At the r2SCAN level, Sc2ZrNbAg4 in Pmm2 shows a calculated band gap of 0.0 eV.
According to PET-OMAD-S (machine-learned potential), GaBAsSb in R3m (using the InBAsSb cell parameters) has a lowest optical phonon at the zone centre (negative if imaginary) of 71.78 cm⁻¹.
At the Tersoff (force field) level, zinc-blende gallium(III) arsenide in F-43m (applied [110]–[001] shear of +4.5%) shows an energy relative to the unstrained cell of 5.592 meV/atom and a shear stress of 1.762 GPa.
According to PET-OMat-S (machine-learned potential), Cu2PbO2 in C2/c ((001) plane strained biaxially by -0.75%) has a volume of 15 Å³/atom. Experimentally, unstrained Cu2PbO2 (C2/c) has a volume of 15.08 Å³/atom (diffraction).
At the HSE06+D4 level, 3R-silver indium oxide ((10-10) plane strained biaxially by -2.4%) shows a calculated band gap of 1.7 eV. Experimentally, unstrained AgInO2 (3-layer polytype, R-3m) has a band gap of 2.1 eV (powder, diffuse reflectance).
At the PBEsol level, Pb2TiTaO6 in P4/mmm (+1% uniaxial strain along [100]) shows a volume of 13 Å³/atom.
At the BLYP level, cubic perovskite strontium manganite (using the SrVO3 cell parameters) shows a largest spin moment on one atom of 2.481 μB. When unstrained SrMnO3 (Pm-3m) is measured, the ordered moment is 2.6 μB (for Mn, 77 K, neutron diffraction).
According to LDA, LaSc3B4O12 in R32 (using the LaFe3B4O12 cell parameters) has a calculated band gap of 4.5 eV.
At the SevenNet-l3i5 (machine-learned potential) level, LaTaO4 in Cmc21 shows an energy of formation of -3.2 eV/atom.
At the PBEsol level, B5P3Sb2 in R3m (using the B5P3As2 cell parameters) shows a density of states within about 0.2 eV of the Fermi level of 0.050 states/eV per atom.
At the PET-OMat-S (machine-learned potential) level, CsK3Hg4Sb4 in P2/m (+3% axial strain in the [100] direction) shows a volume of 39 Å³/atom.
According to PBE, Te2SeO9 in P-3m1 (at 16 GPa) (remark: doubtful) has a volume of 12 Å³/atom.
At the PW91 level, ordered Sn0.5Ge0.5N in Ima2 ((001) plane strained biaxially by +0.5%) shows a hole mass (harmonic mean over directions) of 0.616 m_e, an energy relative to the unstrained cell of 0.493 meV/atom and a mean in-plane stress, positive in tension of 1.052 GPa.
At the PBE level, Hf3Ti6Fe4As in P6_3/mmc shows an energy of formation of -0.3 eV/atom.
At the PBE level, TaMo5N6 in C2/m (+2% biaxial strain in the (001) plane) shows a density of states within about 0.4 eV of the Fermi level of 0.420 states/eV per atom.
According to PET-MAD-S 1.6 (machine-learned potential), ordered In0.5Al0.5N in P3m1 has a shear modulus (Hill average) of 83.53 GPa, a Young's modulus (Hill average) of 215.4 GPa, an elastic constant C11 of 283.1 GPa, an elastic constant C12 of 115.4 GPa, an elastic constant C13 of 96.80 GPa and an elastic constant C33 of 353.9 GPa.
According to PBE, WTa in P2_1/m has a density of states within about 0.2 eV of the Fermi level of 0.740 states/eV per atom and a mean Fermi velocity of 5.648 10⁵ m/s.
According to MACE-MPA-0 (machine-learned potential), Sr4ScNbSe8 in C2/m has an energy of formation of -1.5 eV/atom.
According to LDA, Pt3Al in I4/mcm has a density of states within about 0.2 eV of the Fermi level of 0.491 states/eV per atom.
According to PBE, KNaH2Te2 in Pm (+2.4% axial strain in the [010] direction) has a lattice constant a of 4.620 Å, a lattice constant b of 5.550 Å, a lattice constant c of 6.986 Å, a density of 3.002 g/cm³, a mean distance to the nearest neighbour of 2.169 Å and a shortest distance from Na to its first shell of neighbours of 3.243 Å.
At the MACE-MPA-0+D3(BJ) (machine-learned potential) level, MgCdZn3O5 in R3m shows a shear modulus (Hill average) of 34.62 GPa, a Young's modulus (Hill average) of 94.69 GPa, an elastic constant C11 of 176.9 GPa, an elastic constant C12 of 89.69 GPa, an elastic constant C13 of 82.30 GPa and an elastic constant C33 of 213.7 GPa.
According to r2SCAN, ordered Mg0.5Zn0.5Te in R3m has a density of 4.609 g/cm³, a mean distance to the nearest neighbour of 2.695 Å, a lattice constant a of 4.434 Å, a lattice constant c of 43.80 Å and a mean distance from the Mg site to its 4 nearest neighbours of 2.765 Å.
At the r2SCAN+D3(BJ) level, ordered ZrS0.5Se1.5 in P-3m1 shows a volume of 25 Å³/atom.
According to PET-MAD-S 1.6 (machine-learned potential), NaAg3Al in P6/mmm has a lowest optical phonon at the zone centre (negative if imaginary) of 55.97 cm⁻¹.